With WC, we obtain for A15 V$_{3}$Al a density of electronic states g(E) within roughly 0.2 eV on either side of the Fermi level of 1.961 states/eV per atom.

Measurements on NbSi2 (P6222) find a volume of 14.60 Å³/atom (diffraction). Calculations on C11b NbSi$_{2}$ with PET-MAD-S 1.6 (machine-learned potential) yield a mean atomic volume of 14.6 A^3/atom.